an independent-particle absorption spectrum (r2SCAN, shifted to HSE06's gap) run on CsF3 (space group R-3m) finished: birefringence Δn at 589 nm = 1.175, index of refraction at 589 nm = 1.90, computed absorption onset offset E_onset − Eg = 0.17 eV
r2SCAN run on hexagonal K2SiF6 (space group P6_3mc) (remark: without LO-TO splitting) finished: ω_max(Γ) = 796 cm^-1 [experiment: K2SiF6 (cubic, Fm-3m): highest zone-centre phonon 722 cm⁻¹ (powder, infrared and INS)]
r2SCAN run on OsMn (space group Pm-3m) finished: K0 = 260 GPa, modulus of elasticity in shear = 140 GPa, elastic modulus (E) = 355 GPa
r2SCAN, from the Fermi surface run on HfMgLiH5 (space group P3m1) finished: ⟨ħω_p⟩ = 3.63 eV
r2SCAN run on Ti2SiC (space group P63/mmc) finished: volume per atom = 12.9 Å^3/atom
r2SCAN run on LaB3C3 (space group Amm2) finished: volume per atom = 11.8 Å^3/atom
r2SCAN+rVV10 run on InBr (space group Cmcm) finished: min ω_opt(Γ) = 22 cm^-1, maximum zone-center phonon frequency with LO-TO splitting = 141 cm^-1
r2SCAN run on SrB2O3F2 (space group P321) finished: magnetization M = 0.00 μ_B/atom